Computed values

[GGA-PBE] CdZn3O4 (Cm): conduction-band effective mass = 0.09 mₑ
[HSE06@PBE] As2 O5 (Fdd2), under biaxial strain of -2.4% in the (100) plane: calculated direct gap Eg,dir = 4.046 eV
[GGA-PBEsol] Ba1 Lu2 Ti1 (P-6m2), in the unit cell of BaLu2Zr: density of states within about 0.2 eV of the Fermi energy = 1.283 states/eV per atom, Fermi-surface average of vF = 2.506 10⁵ m/s
[PBE+D3] cubic GaP: Voigt-Reuss-Hill Poisson ratio ν_VRH = 0.233, empirically predicted hardness HV = 7.771 GPa, polycrystalline longitudinal elastic wave velocity vl = 6.031 km s⁻¹, speed of sound (shear waves, polycrystal) = 3.557 km s⁻¹, θD^el = 428.4 K; vs experiment: Poisson's ratio = 0.307 (zincblende), Knoop hardness = 9.5 GPa, longitudinal speed of sound = 6.32 km/s (298 K), transverse speed of sound = 3.75 km/s, Debye temperature = 446 K (sphalerite)